Calculated properties

Calculations on an O atom (bonded to 3 Ga; 3.64 Å from the defect) at interstitial H (charge +1; as a hydroxyl; nearest metals Zn at 2.5 Å, Ga at 2.5 Å, In at 2.6 Å, In at 3.4 Å and In at 3.4 Å) in amorphous InGaZnO4 with HSE06 on r²SCAN geometries (remark: such values missed their lab check; a learned potential made the glass) yield a quadrupole coupling C_Q of ¹⁷O of 5.02 MHz.

Calculations on a freestanding ZrO2 membrane with (011) faces and 8 cation layers, derived from the polar oIII polymorph (Pca2_1) (P along c, 2 F⁻ adsorbed on the P+ surface and 2 F substituting for O on the P− surface per 38 Å²) with one-shot HSE06 on r²SCAN+rVV10 orbitals and geometries (remark: not checked against measurements; includes the effect of the field from its faces' net charge; it may have no barrier to the lower form; rough, as the bare film leaves this phase; only metastable) yield an energy change from the bare film (per pair of charges put on the faces, taking up HF and giving off H2O, negative if favorable) of -1.347 eV.

Calculations on Pb in Fm-3m with r2SCAN (remark: not checked against measurements; the phonons aren't converged; the lattice has imaginary phonons at 295 K in one or more functionals) yield an electron-phonon coupling constant λ of 1.62, a transport electron-phonon coupling constant λ_tr of 1.45 and a logarithmic average phonon energy ω_log of 4.76 meV. Experimentally, Pb (Fm-3m) has an electron–phonon coupling constant of 1.55 (inversion of superconducting tunnelling spectra).

Calculations on the reaction BH3(g) → BH2* + H* (dissociative adsorption) at the two atoms of the upper terrace's last dimer (bare Si and bare Si) on clean Si(001)-(2×1) with rebonded SB steps (periodic surface cell, 4.73 nm²) with r²SCAN+rVV10 (remark: not checked against measurements; the steps were kept buckled, though a level form with spins is lower in some methods) yield an adsorption energy before reaction (negative if bound) of -2.12 eV and a reaction energy (from the separated reactants to the product) of -2.05 eV.

Calculations on one Cd atom on free-standing graphene with a Stone-Wales defect (where it lands, in a periodic sheet of 72 atoms) with r²SCAN+rVV10 (remark: the atom heals the defect) yield a work function (on the atom's side) of 4.39 eV.

Calculations on an In atom (bonded to 6 O; to 5 O without the defect; 3.90 Å from the defect) at an O vacancy holding one H (charge -1; as H on metal; the missing O was bonded to 1 In and 2 Ga; nearest metals In at 1.5 Å, Ga at 1.7 Å, Ga at 2.7 Å, Ga at 3.5 Å and In at 3.7 Å) in In-Ga-O in the amorphous phase (In:Ga at. ratio 1:1) with r2SCAN (remark: such values missed their lab check, which had only other elements; a learned potential made the glass; metals trap two of the electrons, and in HSE06 such forms are almost never as stable as charge +1) yield a quadrupole coupling C_Q of ¹¹⁵In of 242 MHz and a field-gradient asymmetry η of 0.26.

Calculations on a free-standing (010) film of 6 cation layers cut from monoclinic (P21/c) HfO2 (with 2 HF taken up on each face per 26 Å² cell) with LDA on r²SCAN+rVV10 geometries (remark: not checked against measurements) yield a surface energy (mean of both faces, relative to the crystal and free HF at 0 K) of -1.13 J/m2, an energy relative to the bulk monoclinic (P21/c) phase and free HF at 0 K of -309.9 meV per cation and an energy change from the bare film (per HF taken up, negative if favorable) of -2.355 eV.

Calculations on the reaction O-H* + GaEt3 → O-GaEt2* + C2H6 (first ligand exchange) on SiO2(101) surface (α-cristobalite) bearing 4.9 OH/nm² as single silanols (periodic surface cell, 1.63 nm²) with r²SCAN+rVV10 yield a Bader charge of the reacting O atom at the transition state of -1.50 e, a Bader charge of the reacting H atom at the transition state of 0.49 e, a Bader charge of the reacting Ga atom at the transition state of 1.36 e and a Bader charge of the reacting C atom at the transition state of -0.44 e.

With rev-vdW-DF2, we obtain for Mo(NMe2)4 adsorbed on bare θ-TaN(0001), ending in Ta (coverage 1.12 per nm², intact) (remark: the same calculation in r2SCAN+rVV10 missed its lab check; partly dissociated, with a bond stretched by over 18%; the surface is metastable, as it has a lower form; at best metastable, as a reacted form is lower in r2SCAN+rVV10) an adsorption energy (negative if bound) of -4.21 eV.

With optB88-vdW//rev-vdW-DF2, we obtain for CH2CH(CH)O on Mo(111) (remark: the same calculation in rev-vdW-DF2 missed its lab check) a formation energy (against CH4(g), H2O(g) and H2(g)) of 1.89 eV.

With RPBE//rev-vdW-DF2, we obtain for CH3O on CoSi(100) with mixed Co/Si termination (cell cross-section 1.17 nm^2) (remark: not checked against measurements; the surface itself rearranges; at best metastable in rev-vdW-DF2) a mean formation energy per adsorbate (8.5 per nm², against CH4(g), H2O(g) and H2(g)) of 1.31 eV, a mean formation energy per adsorbate (10.2 per nm², against CH4(g), H2O(g) and H2(g)) of 1.66 eV and a mean formation energy per adsorbate (11.1 per nm², against CH4(g), H2O(g) and H2(g)) of 1.85 eV.

Calculations on the gas-phase reaction GeH3(OH) → GeH2(OH) + H with a collision-limit estimate on ωB97M(2)//PBE0-D3(BJ) (remark: not checked against measurements) yield a log10 of an upper bound on the high-pressure rate constant in s⁻¹ (200 °C) of -21.7, a log10 of an upper bound on the high-pressure rate constant in s⁻¹ (300 °C) of -15.0 and a log10 of an upper bound on the high-pressure rate constant in s⁻¹ (400 °C) of -10.2.